Computed values

According to AM05+U, half-Heusler DyPtBi (biaxially strained by -1% in the (001) plane) (remark: doubtful: the cells may be in different spin or electronic states, so their differences needn't come from the stated change) has a magnetic moment per atom of 1.56 μ_B/atom.
At the DFT-r2SCAN level, Ca2Cr2O5 (space group Pbam) (+1% biaxial strain in the (001) plane) (remark: not the ground state) shows a magnetic moment per atom of 0.67 μ_B/atom.
At the RPBE level, FeCoPtNi (space group Pmmm, #47) (uniaxial strain ε = -1.5% along [010]) shows a magnetic moment per atom of 1.40 μ_B/atom. In the lab, unstrained Fe0.25Co0.25Ni0.25Pt0.25 (alloy, Fm-3m) shows a saturation moment per atom of 1.464 μB (magnetization isotherm at 50 K).
According to SCAN, ordered CoNiSi0.5Ge0.5 (space group P3m1, #156) has a magnetic moment per atom of 0.34 μ_B/atom.
At the PBE+U level, RbLiVO3 (space group Cmcm, #63) shows a magnetic moment per atom of 0.17 μ_B/atom.
According to DFT-PBE, Cu2MnGeS4 (space group Pmn21, #31) has a magnetic moment per atom of 0.62 μ_B/atom.
According to DFT-PBE, CoCu (space group Pm-3m, #221) has a magnetic moment per atom of 0.73 μ_B/atom.
According to DFT-PBE, Ni3SO6 (space group R3) (+1.5% biaxial strain in the (0001) plane) (remark: not the ground state) has a magnetic moment per atom of 0.60 μ_B/atom.
According to DFT-r2SCAN, NaNiPO4 (space group Pnma) has a magnetic moment per atom of 0.00 μ_B/atom.
At the revPBE level, Pt5CoSi2Ge (space group Amm2, #38) shows a magnetic moment per atom of 0.04 μ_B/atom.
According to revPBE, L12 Pd3Fe has a magnetic moment per atom of 1.06 μ_B/atom. Experiment gives it a saturation moment per atom of 1.1 μB (Cu3Au type, polycrystal, atomically ordered, extrapolated to 0 K, magnetisation).
At the DFT-PBEsol level, La2FeAlO6 (space group R-3, #148) (biaxially strained by +1% in the (0001) plane) shows a magnetic moment per atom of 0.10 μ_B/atom.
According to LAK, SnVGe2 (space group P-4m2, #115) has a magnetic moment per atom of 0.25 μ_B/atom.
According to DFT-r2SCAN, Rb2Mn2Ge2O7 (space group P-31m) has a magnetic moment per atom of 0.00 μ_B/atom.
According to HSEsol, Cu4GaVO8 (space group I-4m2, #119) has a magnetic moment per atom of 0.29 μ_B/atom.
According to DFT-PBE, Cr5Te8 (space group P-3m1, #164) has a magnetic moment per atom of 1.10 μ_B/atom. As measured, CrTe1.6 (alloy, C2/m) has a saturation moment per atom of 0.9231 μB (saturation magnetization).